DFT results

compound; symmetry; case; experiment; theory; remark; calculated E_gap [eV]
monoclinic GaAlBAs₃; Cm, No. 8; -; -; sX-LDA; -; 1.05
(1 1 0)-oriented tetragonal intermetallic VMn₂Zn surface; P4/mmm, No. 123; slab thickness = 6.2 Å; -; DFT-r2SCAN; doubtful; 0.00
orthorhombic magnesium cadmium mercury sulfide (MgCdHgS₃); Imm2, No. 44; (0 1 0) surface, slab thickness = 10.3 Å; -; DFT-r2SCAN; -; 1.79
Mo4Cr3; I4/mmm; (100) surface, 6.0 Å film; -; HISS; -; 0.00
Y5Ru4Ga; P4/mmm; (101) surface, 13.3 Å film; -; DFT-PBEsol; -; 0.00
tetragonal magnesium iridium germanide (MgIrGe); P4/nmm, No. 129; (1 0 0) surface, slab thickness = 6.1 Å; -; HSE12; -; 0.00
Ba2Sr2P2O; I4/mmm; -; -; DFT-HSE06; -; 1.29
Fe3Pd5; P4/mmm; (110) surface, 5.7 Å film; -; DFT-HSE06; -; 0.00
orthorhombic cesium sodium copper oxide (CsNa₂CuO₂); Fmmm, No. 69; -; -; PBEsol+U; -; 2.12
nickel aluminum phosphide (NiAlP); -; film with its surfaces parallel to the (110) planes, ≈12-Å-thick layer with the outermost Al substituted by Tl, indices in the ordered crystal's lattice basis; -; DFT-HSE06; -; 0.00
K2PbSeTe; P21/m; -; -; DFT-PBEsol; -; 1.09
Co5Te6; -; (10-11) film, about 11 Å thick, with S for the outermost Te; -; DFT-HSE06; -; 0.00
TiCu3; Pmmn; (100) surface, 6.4 Å film; -; DFT-HSE06; -; 0.00
monoclinic intermetallic Pd₈InAl₂; C2/m, No. 12; -; -; DFT-r2SCAN; -; 0.00
(1 0 0)-oriented orthorhombic ordered Mg₀.₅Hg₀.₅S surface; Pna2₁, No. 33; slab thickness = 14.2 Å; -; rSCAN; -; 1.97
cubic francium sodium aluminum chloride (Fr₂NaAlCl₆); Fm3̄m, No. 225; (1 1 0) surface, slab thickness = 14.6 Å; -; sX-LDA; -; 4.45
(1 1 0)-oriented L21 NbNi₂Sn surface; -; slab thickness = 10.8 Å; bulk NbNi2Sn (Fm-3m): band gap = 0 eV (a metal, no gap); DFT-HSE06; -; 0.00
orthorhombic GeSSe; Pccm, No. 49; -; -; r2SCAN50; -; 4.64
Ca4FeO5; I4/m; (001) surface, 9.4 Å film; -; DFT-HSE06; -; 2.33
orthorhombic Sn₂PbTeO₄Br₂; Amm2, No. 38; -; -; MS0; -; 1.52
(1 0 0)-oriented tetragonal Tl₂CdGeS₄ surface; I4̄2m, No. 121; slab thickness = 3.8 Å; -; MGGAC; -; 1.38
intermetallic Pt₂Pd₂Sn; -; film with its surfaces parallel to the (100) planes, thickness ≈ 9 Å, indexed as {100} in the underlying tetragonal cell; -; DFT-HSE06; -; 0.00
CaScZnGa; F-43m; (110) surface, 9.7 Å film; -; DFT-r2SCAN; -; 0.00
orthorhombic intermetallic VGa₂; Fddd, No. 70; -; -; WC; -; 0.00
(1 1 0)-oriented cubic intermetallic LaYAgZn surface; F4̄3m, No. 216; slab thickness = 10.3 Å; -; HSEsol; -; 0.00
tetragonal lanthanum platinum tin phosphide (LaPt₂SnP); P4/nmm, No. 129; -; -; DFT-PBEsol; -; 0.00
Sc4Ni3Sn; C2/m; -; -; DFT-r2SCAN; -; 0.00
(0 1 0)-oriented orthorhombic MgCdSSe surface; Pmc2₁, No. 26; slab thickness = 7.2 Å; -; PBEsol+D3; -; 2.12
orthorhombic rubidium zinc gold telluride (RbZnAuTe₂); Cmme, No. 67; -; -; PBEsol+D3; -; 1.34
InAu₂SbBi₂; -; film with its surfaces parallel to the (112̄0) planes, ≈9-Å-thick layer with the outermost In substituted by Ag, indices in the ordered crystal's lattice basis; -; SG4; -; 0.00
monoclinic francium zinc telluride (Fr₂Zn₂Te₃); C2/m, No. 12; (0 1 0) surface, slab thickness = 4.5 Å; -; DFT-r2SCAN; doubtful: the cells may differ in a second way, such as a distortion that only some of them made, so their differences needn't come from the stated change; 2.53
titanium tantalum silicide (TiTaSi); -; film with its surfaces parallel to the (100) planes, ≈11-Å-thick layer with the outermost Ti substituted by Nb, indices in the ordered crystal's lattice basis; -; DFT-HSE06; -; 0.00